DFT results

V3SiC(001) in Pnma, slab thickness = 16.7 Å; DFT (PBEsol); work function φ 4.29 eV
FrKI2 in R-3m, (10-10) surface, 9.0 Å film; hybrid DFT (HSE06); ⟨dNN⟩ 3.526 Å; separation of the film's two opposite outermost atomic planes 8.777 Å; smallest interatomic separation 3.300 Å
BiTe2 in C2/m; HSE06+D3(BJ) (remark: doubtful: it includes the strain energy of another functional's geometry); enthalpy of formation -0.14 eV atom⁻¹
MgScCu2 in P6_3/mmc; DFT (PBEsol); bulk elastic modulus 88 GPa
Mg3Pd4As in C2/m; DFT (r2SCAN); atomic volume 15.6 Å3/atom
Ba2Pt(11-20) in R-3m, slab thickness = 13.5 Å; DFT (r2SCAN); work function φ 2.25 eV
Na2TlSbI6 in R3; DFT (r2SCAN); a 8.051 Å; unit cell dimension c 22.26 Å
Ca2Rh4InSb3 in P-4m2, neutral Rh vacancy (site 2 of 3), 30-atom cell, from the pure elements; DFT (r2SCAN); energy of formation 1.13 eV
CaCo2SiP in I4mm, (100) surface, 3.8 Å film; DFT-LDA; work function φ 4.23 eV
AgCu3Zn4 in P4/mmm, neutral Zn-on-Cu antisite (site 3 of 3), 32 atoms per supercell; DFT (PBEsol); near-Fermi-level density of states (DOS, window half-width ≈ 0.4 eV) 0.254 states/eV per atom
Ti4VN4 in I4/m, Mn replacing vanadium, site fraction 1/4; MS0 (remark: doubtful: it includes the strain energy of another functional's geometry); energy of substitution 0.90 eV
Ti2CrIr in P4/mmm, Mn replacing Cr, with 25% manganese; hybrid DFT (HSE06) (remark: doubtful); net magnetic moment of the simulation cell (spin only) 2.606 Bohr magnetons; largest on-site spin moment 2.077 Bohr magnetons
Co2AgCu in I4/mmm, Au replacing Cu, site fraction 1/9; BEEF-vdW (remark: doubtful: it includes the strain energy of another functional's geometry); energy of substitution 0.22 eV
ordered Cd0.25Zn0.75S0.75Te0.25(010) in Cm, slab thickness = 9.9 Å; DFT (PBEsol); electron affinity χ 3.77 eV
Sr2NiGe2 in C2/m, neutral Ni vacancy, 30 atoms per supercell; DFT-LDA; near-Fermi-level density of states (DOS, window half-width ≈ 0.4 eV) 0.619 states/eV per atom
Ag4Cu in R-3m, (10-11) surface, 9.8 Å film; hybrid DFT (HSE06) (remark: doubtful: it includes the strain energy of another functional's geometry); γ_surf 0.92 J/m2
Ca3SiO in Imma, Ir replacing Ca (10-fold site), site fraction 1/18; DFT (r2SCAN); a 6.558 Å; cell parameter along the b axis 9.363 Å; unit cell dimension c 6.577 Å; average bond length at the dopant site (2 nearest neighbors) 2.196 Å; per-atom volume change ΔV/V0 -2.653 %
La4AsTe3 in I4/mmm; PET-MAD-S 1.6 (machine-learned potential); isotropic shear modulus μ (Hill approximation) 25.89 GPa; isotropic Young's modulus in the Voigt–Reuss–Hill (VRH) scheme 67.76 GPa; elastic modulus C11 148.4 GPa; elastic modulus C12 15.54 GPa; elastic modulus C13 17.90 GPa; elastic modulus C33 132.8 GPa
V2AgO6(110) in P-1, slab thickness = 9.9 Å; hybrid DFT (HSE06); E_vac − E_VBM 7.85 eV
ordered Mg0.5Zn0.5O(100) in P4/nmm, slab thickness = 6.0 Å; HISS; theoretical lowest direct bandgap 3.187 eV [expt.: Mg0.5Zn0.5O (alloy, P63mc): band gap = 4.5 eV (film)]
Li2O in Fm-3m; DFT-LDA; theoretical energy band gap 4.87 eV [expt.: band gap = 8.0 eV (single crystal)]
Ca3Pd4Al4 in I-42m, neutral Al vacancy, 33 atoms per supercell; DFT (PBEsol); near-Fermi-level density of states (DOS, window half-width ≈ 0.4 eV) 0.474 states/eV per atom
Cr2Co(110) in I4/mmm, slab thickness = 8.5 Å; DFT (PBEsol); near-Fermi-level density of states (DOS, window half-width ≈ 0.2 eV) 1.175 states/eV per atom
ilmenite-type ZnGeO3 in R-3, Cr substituting for Ge, 1 in 8; DFT (r2SCAN); net magnetic moment of the simulation cell (spin only) 2 Bohr magnetons; largest on-site spin moment 1.911 Bohr magnetons